First-principles data

Crystal & Symmetry & Functional & Mean atomic volume [Å³ per atom] & lab value \\
\hline
SrCd2Sb2 & P-3m1 & GGA-PBEsol & 30 & volume = 30.04 Å³/atom (diffraction) \\
A15 Nb3Al & Pm-3n, No. 223 & HSE06+D3 & 16 & - \\
Cs2ZnGe3Te8 & P212121 & SCAN & 37 & volume = 35.86 Å³/atom (293 K, diffraction) \\
B1 Fe2 O12 P3 & P63/m, No. 176 & LAK & 12 & volume = 11.49 Å³/atom (293 K, diffraction) \\
Hg1 In2 Se4 & I-4, No. 82 & HSE06+D3 & 27 & volume = 28.00 Å³/atom (diffraction) \\
Nd2 Te3 & Pnma, No. 62 & r2SCAN0 & 33 & volume = 31.72 Å³/atom (153 K, diffraction) \\
defect chalcopyrite ZnIn2Te4 & - & BEEF-vdW & 36 & - \\
tetradymite-type Sb2Te2Se & - & vdW-DF-cx & 30 & volume = 30.32 Å³/atom (302 K, diffraction) \\
L21 Co2FeGe & - & revPBE+D3 & 11 & - \\
Ga4 S7 Sn1 & Pc, No. 7 & vdW-DF3-opt2 & 23 & volume = 22.91 Å³/atom (293 K, diffraction) \\
C15 LaPt2 & - & PET-OMat (a learned potential that was trained on PBE), at its own relaxed structure and not DFT's & 20 & volume = 19.63 Å³/atom (diffraction) \\
Br2 Zn1 & I41/acd, No. 142 & LAK & 30 & volume = 29.42 Å³/atom (diffraction) \\